DFT-PBEsol predicts that Al1 Th2 (I4/mcm) has a density of states N(E) averaged over approximately E<sub>F</sub> ± 0.2 eV of 0.998 states/eV per atom, a Hill-averaged shear modulus G<sub>H</sub> of 30.52 GPa, a modulus of elasticity (Hill average) of 80.43 GPa, a C11 of 105.3 GPa, a C12 of 56.12 GPa and a C13 of 62.83 GPa.
MS2 gives a sheet of S1 Se1 V1 (fixed MoSSe cell) a magnetic moment of 0.3 μB per atom.
WC gives PbCdTe2 (R-3m) (remark: doubtful) a density of states N(E) averaged over approximately E<sub>F</sub> ± 0.2 eV of 0.107 states/eV per atom.
SCAN predicts that Ge2 O6 Sn1 (C222) (fixed SnSi<sub>2</sub>O<sub>6</sub> cell) (remark: doubtful) has a hole conductivity effective mass (directional harmonic mean) of 3.178 m_e.
PET-MAD-S 1.6 (machine-learned potential) gives Al2 Ga3 In1 N6 (Cm) a volume per atom of 12 Å³/atom.
rev-vdW-DF2 predicts that WO3 (Pm-3m) (+2% uniaxial strain along [001]) has a calculated E<sub>gap</sub> of 0.5 eV. In the lab, unstrained WO3 (P21/c) shows a band gap of 2.7 eV.
PBE+D3(BJ) gives Bi2 I1 Te1 (R-3m) ((0001) in-plane biaxial strain of -1.5%) an a of 4.329 Å, a lattice constant c of 53.52 Å, a ρ<sub>calc</sub> of 7.712 g cm⁻³, an average nearest-neighbor distance of 3.095 Å, a shortest I nearest-neighbour distance of 3.270 Å and a maximum first-shell bond length around iodine of 3.270 Å. As measured, unstrained Bi2 I1 Te1 (R-3m) has a = 4.38 Å (XRD).
GFN1-xTB (tight binding) gives fluorite-type CoSi<sub>2</sub> (Fm-3m) ((001) in-plane biaxial strain of +2%) (remark: without LO-TO splitting) a highest phonon wavenumber at q = 0 (without LO–TO splitting) of 339 cm-1.